Simulation summary

Task: estimate the GGA-PBEsol result for Na3LiO2 (space group Pn-3m).
Answer: average electron effective mass 0.37 m₀

Task: estimate the PET-OMAD-S (machine-learned potential) result for BAlSb2 (space group R3m).
Answer: K0 65 GPa

Task: estimate the GGA-PBE result for NaPb3 (space group Pm-3m) (remark: without LO-TO splitting).
Answer: highest Γ-point phonon frequency 134 cm^-1

Experiment gives unstrained BaS (Fm-3m) a volume of 32.58 Å³/atom (diffraction).
Q: What does GGA-PBE give for rock salt barium monosulfide (+2.4% equibiaxial strain in (001))?
A: The atomic volume is 34.5 Å³ per atom.

Task: estimate the GGA-PBEsol result for 6H-carborundum (space group P63mc, hexagonal) (uniaxial [0001] strain of +0.8%).
Answer: E_strained − E_unstrained 1.084 meV atom⁻¹ and stress along the uniaxial loading direction (positive for tension) 4.226 GPa

When CsCaF3 (Pm-3m) is measured, the shear modulus is 30.6 GPa (Voigt average of measured elastic constants), the C11 is 102 GPa, the C12 is 25.3 GPa and the C44 is 25.5 GPa.
Q: What does GGA-PBEsol give for cubic perovskite caesium calcium fluoride (space group Pm-3m, cubic)?
A: The polycrystalline shear modulus in the Voigt-Reuss-Hill approximation is 29.45 GPa, the Hill Young's modulus EH is 74.76 GPa, the elastic constant C11 is 109.0 GPa, the elastic constant C12 is 26.45 GPa and the elastic constant C44 is 23.44 GPa.

Task: estimate the RPBE result for ScGaN2 (scandium gallium nitride) (space group R-3m, rhombohedral) (+0.5% equibiaxial strain in (0001)).
Answer: atomic volume 11.0 Å³ per atom

Task: estimate the GGA-PBE result for Ti2InB (titanium indium boride) (space group P63/mmc, hexagonal).
Answer: DOS within ~0.2 eV of EF 0.611 states/eV per atom

Q: What does r²SCAN give for intermetallic NbWMo2 (space group Fm-3m, cubic)?
A: The electron-phonon resistivity at 300 K is 5.1 μΩ·cm.

Measurements on HfN (Fm-3m) find a resistivity of 32 μΩ cm (NaCl type).
Q: What does r²SCAN give for rock-salt HfN (space group Fm-3m)?
A: The electron-phonon resistivity at 300 K is 15.8 μΩ·cm.

Task: estimate the DFT-LDA result for Heusler SnNi2Li (lattice parameters set to MgNi2Sn values).
Answer: magnetic moment per atom 0.00 μB/atom

In experiments on ZnTe (F-43m), the electron mass is 0.124 m_e.
Task: estimate the GGA-PBE result for zinc blende ZnTe.
Answer: average electron effective mass 0.09 m₀

Q: What does GW (G0W0@PBE) give for half-Heusler FeVSb?
A: The calculated bandgap is 0.46 eV.

Q: What does PET-MAD-S 1.6 (machine-learned potential) give for intermetallic AuAg2Sn (space group P-3m1, trigonal)?
A: The min. optical phonon freq. at Γ (imag. as negative) is 39.43 cm^-1.

Q: What does GGA-PBEsol give for Ti2CO (space group R-3m, rhombohedral)?
A: The min. optical phonon freq. at Γ (imag. as negative) is 246.4 cm^-1, the phonon-limited in-plane resistivity ρab at room temperature is 10.52 μΩ·cm, the c-axis electron-phonon resistivity at room temperature is 30.07 μΩ·cm, the e-ph coupling constant is 0.407 and the 300 K electron mean free path is 6.580 nm.

Task: estimate the GGA-PBEsol result for B11 TiAg (space group P4/nmm) (-1.5% biaxial strain in the (001) plane).
Answer: ε⊥ (normal to the (001) plane) 1.762 %